| Formula | Symmetry | System | Functional | Remark | Result | observed |
|---|---|---|---|---|---|---|
| HfW2NbSi4 | Pm | - | DFT-PBEsol | - | Debye temperature derived from elastic moduli 436.1 K | - |
| HfTi2C3 | P3m1 | - | DFT-PBEsol | - | density of electronic states g(E) within roughly 0.4 eV on either side of the Fermi level 0.128 states/eV per atom; VRH shear modulus G 75.98 GPa; Young's modulus E in the Hill approximation 202.2 GPa; C11 258.4 GPa; C12 208.1 GPa; C13 93.96 GPa | - |
| Mg4ZnCdO6 | C2/m | - | PBEsol+U | - | electron band mass 0.28 m₀ | - |
| Al2Te3 (dialuminum tritelluride) | Cm | - | SevenNet-0 (machine-learned potential) | - | volume 32.6 Å^3/atom | - |
| HfSn2O6 | P-31m | - | LC-ωPBE | without LO-TO splitting | highest optical phonon frequency at Γ 759 cm-1 | - |
| Zr2NbCo2 | Immm | (001)-plane biaxial strain: +3.6%, cell clamped out of plane | DFT-HSE06 | - | density of electronic states g(E) within roughly 0.2 eV on either side of the Fermi level 0.649 states/eV per atom; energy difference ΔE with respect to the unstrained lattice 48.07 meV/atom; average in-plane stress (σ_xx + σ_yy)/2 (tensile > 0) 11.80 GPa | - |
| W2RhNi | Pmm2 | - | MACE-MPA-0 (machine-learned potential) | - | volume 14.2 Å^3/atom | - |
| Pt2CuAl5 | Pm | - | DFT-HSE06 | - | theoretical band gap 0.00 eV | - |
| TaGe | Cmcm | - | MS-B86bl | doubtful | mean Fermi velocity ⟨v_F⟩ 3.877 10⁵ m/s | - |
| TiRhAl5 | P4/mmm | - | OFR2 | - | density of electronic states g(E) within roughly 0.2 eV on either side of the Fermi level 0.372 states/eV per atom | - |
| ordered Mg0.25Hg0.125Zn0.625S | P3m1 | - | DFT-PBEsol | - | C13 45.15 GPa; C33 129.0 GPa; C44 19.36 GPa; Hill-averaged Poisson ratio 0.339; longitudinal acoustic velocity (polycrystalline average) 4.958 km/s; transverse acoustic velocity v_T in polycrystalline form 2.445 km/s | - |
| Zr3RhGa3Ge2 | P-62m | - | PET-MAD-S 1.6 (machine-learned potential) | - | E_form -0.73 eV/atom | - |
| RbKZn2F6 | Fm-3m | - | HSE06+BSE | - | binding energy of the lowest Q = 0 exciton 1.081 eV; refractive index at λ = 589 nm from the Bethe–Salpeter equation 1.574 | - |
| LuAuGe | P63mc | +1% uniaxial strain along [1-100] | DFT-PBEsol | - | lattice parameter along the a axis 4.408 angstrom; cell length c 7.011 angstrom; density ρ 12.61 g/cc; avg. NN distance r_NN 2.708 angstrom; shortest Lu–neighbor distance in the first coordination shell 2.901 angstrom; maximum first-shell bond length around lutetium 3.506 angstrom | unstrained LuAuGe (P63mc): a = 4.378, c = 7.114 Å (X-ray diffraction) |
| Sc3Si2 | P4/mbm | - | DFT-PBEsol | - | phonon-limited in-plane resistivity ρ_ab at 300 K 46.20 μΩ cm; ρ_ph(300 K) along c 127.7 μΩ cm; EPC constant λ 0.384; electronic mean free path ℓ at 300 K 2.980 nm | - |
| Cd2SeTe | Pmmn | - | SevenNet-l3i5 (machine-learned potential) | - | volume 26.4 Å^3/atom | - |
| Sc2ZnSnO6 | R3 | - | MACE-MPA-0 (machine-learned potential) | - | E_form -2.65 eV/atom | - |
| HfSnS4 | P-3m1 | +1.5% equibiaxial strain in (0001) | vdW-DF-cx | - | volume 22.5 Å^3/atom | - |
| L10 VPt | - | - | SCAN | doubtful: the average over energy may be far from the value at the Fermi level itself, and can even change the other way | density of electronic states g(E) within roughly 0.2 eV on either side of the Fermi level 0.579 states/eV per atom | - |
| Ca10CuAg | I4/mmm | - | HISS | - | theoretical band gap 0.00 eV | - |
| Sn3S4Se2 | C2/m | ε_[010] = -4.5%, uniaxial | PBEsol+D3(BJ) | - | theoretical band gap 0.35 eV | - |
| ZrCuSn | P-6m2 | - | HISS | - | density of electronic states g(E) within roughly 0.2 eV on either side of the Fermi level 0.335 states/eV per atom | - |
| SrRu2SiP | I4mm | - | DFT-r2SCAN | - | phonon-limited in-plane resistivity ρ_ab at 300 K 22.88 μΩ cm; ρ_ph(300 K) along c 19.38 μΩ cm; EPC constant λ 0.321; electronic mean free path ℓ at 300 K 7.909 nm | - |
| KBa2SbO5 | Immm | on the lattice of KBa2BiO5 | DFT-r2SCAN | without LO-TO splitting | highest optical phonon frequency at Γ 585 cm-1 | - |
| MoWO5 | I4mm | - | r²SCAN+SOC | - | density of electronic states g(E) within roughly 0.2 eV on either side of the Fermi level 0.378 states/eV per atom | - |
| LaPd2Al | R-3m | - | rSCAN | doubtful: it includes the strain energy of another functional's geometry | E_form -0.91 eV/atom | - |
| InGaAlSb3 | Cc | - | vdW-DF-cx | doubtful: it includes the strain energy of another functional's geometry | E_form -0.08 eV/atom | - |
| Rb2BaSn2Te4 | C2/m | - | DFT-HSE06 | without LO-TO splitting | highest optical phonon frequency at Γ 163 cm-1 | - |
| ordered In0.5Al0.5P0.25Sb0.75 | R3m | -2% equibiaxial strain in (0001) | DFT (LDA) | - | density of electronic states g(E) within roughly 0.2 eV on either side of the Fermi level 0.065 states/eV per atom | - |
| c-diindium trioxide | - | +3% equibiaxial strain in (111) | DFT-PBEsol | - | volume 13.5 Å^3/atom | unstrained In2O3 (Ia-3): volume = 12.94 Å³/atom (diffraction) |
| TiRuPdGa | I-4m2 | - | DFT (LDA) | - | E_form -0.67 eV/atom | - |
| TaTiWMo | F-43m | - | DFT-PBEsol | without LO-TO splitting | highest optical phonon frequency at Γ 267 cm-1 | - |